According to DD-RSH-CAM with spin-orbit coupling, beta-GaSe (space group P63/mmc, #194) has a theoretical band-gap energy of 2.09 eV. In experiments on GaSe (P63/mmc), the band gap is 2.0 eV.
According to r2SCAN, BaAuSi (space group P213, #198) has a mean atomic volume of 26.5 Å^3/atom.
According to r2SCAN, RbSiH3 (space group R3m, #160) has a formation energy from the elements of -0.17 eV atom⁻¹.
According to r2SCAN, Tl2GeF6 (space group R3) has a net magnetization of 0.00 μ_B/atom.
At the r2SCAN level, BaTaNbO6 (space group Pmc21, #26) (remark: without LO-TO splitting) shows a highest Γ-point phonon frequency of 838 1/cm.
At the r2SCAN+rVV10 level, Sb2TeCl (space group R-3m, #166) shows a net magnetization of 0.00 μ_B/atom.
At the r2SCAN+rVV10 level, LaAlSi2 (space group P-3m1) shows a net magnetization of 0.00 μ_B/atom.
According to r2SCAN+rVV10 with independent particles and r2SCAN+rVV10's gap, where absorption reaches 1 per μm, cubic CsGeBr3 has an E(α = 1 μm⁻¹) of 0.64 eV.
According to r2SCAN, K3CuMo2O8 (space group C2/c, #15) has a mean atomic volume of 16.8 Å^3/atom.
According to r2SCAN+rVV10, Cs2KSc3Hf2S10 (space group C2/m, #12) has a static dielectric constant κ of 14.1.
According to rev-vdW-DF2, PbIBr (space group Pnma, #62) has a crystal density of 6.78 g/cm3 and a signed distance to the hull of all other phases (positive above) of 2 meV atom⁻¹.
According to r2SCAN, from the optical spectrum, YAu8 (space group I4/mmm) has a ħω_p (Drude) of 5.27 eV.
According to r2SCAN+rVV10, Rb2Zn3Te4 (space group C222) has a formation energy from the elements of -0.80 eV atom⁻¹.
At the r2SCAN, static, by perturbation theory level, BiTeI (space group P3m1, #156) shows a powder-averaged static SHG coefficient of 74.44 pm/V and a maximum static SHG coefficient for parallel polarizations of 110.90 pm/V.
At the r2SCAN+rVV10 level, SrBeSbH (space group P3m1) shows a mean atomic volume of 18.9 Å^3/atom.
According to r2SCAN+rVV10, averaged at 300 K, NaCaI3 (space group R3c, #161) has a ⟨mh*⟩ of 1.87 m₀.
According to r2SCAN, KNaCa2(CO3)2F2 (space group P-3m1) has a net magnetization of 0.00 μ_B/atom.
According to PBEsol, D019 Ti3In (space group P63/mmc) has an electron-phonon-coupling-weighted log-average phonon energy of 18.3 meV and a λ × mean-squared phonon energy of 145 meV².
According to Boltzmann transport at a constant relaxation time (r2SCAN's bands fitted to HSE06's, with spin-orbit coupling), CuScTe2 (space group P3m1, #156) (temperature: 600, bands: hse06, doping: 20) has a Seebeck coefficient at 600 K and a hole concentration of 10²⁰ cm⁻³ in the constant relaxation time approximation of 124 uV/K, a conductivity effective mass at a hole concentration of 10²⁰ cm⁻³ and 600 K of 0.35 m₀, a p-type Fermi surface complexity factor Nv*K* at 10²⁰ cm⁻³ and 600 K of 1.7, a maximum p-type power factor at 600 K (τ = 10 fs) of 12.3 μW/(cm K²), a p-type PF_max (best axis, 600 K, τ = 10 fs) of 13.0 μW/(cm K²) and a thermoelectric power factor (PF) anisotropy ratio, best/worst axis, with hole doping optimised for the best axis (T = 600 K) of 1.1.
According to r2SCAN, LuPd2CdSb2 (space group R3m, #160) has a crystal density of 9.16 g/cm3, a cohesive energy of 3.85 eV atom⁻¹ and an electronic density of states at the Fermi level N(EF) of 0.288 per eV per atom.
According to time-dependent r2SCAN, Ac4MgAlSi6 (space group P63/mmc, #194) has an energy of the dominant peak in the electron energy-loss spectrum from time-dependent DFT of 13.8 eV.
At the r2SCAN level, Hf4InC2S (space group P-6m2) shows a mean atomic volume of 16.2 Å^3/atom.
At the r2SCAN level, cubic double perovskite Sr2AlSbO6 shows a crystal density of 5.94 g/cm3, a signed distance to the hull of all other phases (positive above) of -41 meV atom⁻¹ and a cohesive energy of 5.46 eV atom⁻¹.
According to PBE, PdBi (space group Cmcm, #63) has a theoretical band-gap energy of 0.00 eV. In the lab, PdBi (orthorhombic, Cmc21) shows a band gap of 0 eV (a metal, no gap).